At the PBEsol level, KNaYScS₄ in P2/m shows a lowest optical phonon frequency at Γ (imaginary shown as negative) of 91.29 cm^-1, an average high-frequency dielectric constant of 5.583 and a n∞ (orientational average) of 2.363.
At the PBEsol level, Ga₂AlAsSb₂ in I4̄m2 (-3% [110] uniaxial strain) shows a lowest optical phonon frequency at Γ (imaginary shown as negative) of 55.82 cm^-1.
At the MACE-MPA-0 (machine-learned potential) level, NbNiCo4 in F-43m shows a lowest optical phonon frequency at Γ (imaginary shown as negative) of 84.88 cm^-1.
According to PBEsol, LiC2O2 in C2/m (+2% biaxial strain in the (010) plane) has a lowest optical phonon frequency at Γ (imaginary shown as negative) of 86.98 cm^-1.
At the rVV10 level, HfSSe in P3m1 (-2% equibiaxial strain in (0001)) shows a lowest optical phonon frequency at Γ (imaginary shown as negative) of 15.10 cm^-1.
At the EAM (force field) level, A15 Ti₃Pd shows a lowest optical phonon frequency at Γ (imaginary shown as negative) of 81.63 cm^-1.
At the PBEsol level, RbMg3ZnPAs2 in Pmm2 shows a lowest optical phonon frequency at Γ (imaginary shown as negative) of 21.92 cm^-1.
At the r2SCAN level, CaMg₂Bi₂ in P3̄m1 (-1.5% equibiaxial strain in (0001)) shows a lowest optical phonon frequency at Γ (imaginary shown as negative) of 60.59 cm^-1, a lattice thermal conductivity at 300 K, averaged over x, y and z of 5.183 W/mK, a phonon thermal conductivity κph in the plane normal to c at 300 K of 5.104 W/mK, a c-axis lattice thermal conductivity at 300 K of 5.343 W/mK and a directionally averaged lattice thermal conductivity at 300 K without isotope scattering of 5.212 W/mK. In the lab, unstrained CaMg2Bi2 (P-3m1) shows a thermal conductivity of 2.91 W/(m K) (polycrystal, 295 K, less the electrons' part, measured total less Wiedemann-Franz electronic part). In the lab, unstrained CaMg2Bi2 (P-3m1) shows a thermal conductivity of 2.9 W/(m K) (polycrystal, 302 K, less the electrons' part).